- beta-B2O3 in Cmc21: HSE calculated direct gap Eg^dir 10.98 eV
- Hf2O5CF2 in Amm2, No. 38: HSE calculated direct gap Eg^dir 6.32 eV, D_calc 4.75 g cm⁻³, decomposition energy (negative if stable) 98 meV atom⁻¹
- Mn2Tl2O7 in Fd-3m, No. 227: r2SCAN+U calculated direct gap Eg^dir 1.02 eV, calculated energy gap including spin-orbit interaction 0.21 eV [observed: optical gap 1.6 eV (polycrystal, 295 K, interband onset of optical conductivity)]
- beta-Y2Si2O7 in C2/m: r²SCAN calculated direct gap Eg^dir 5.46 eV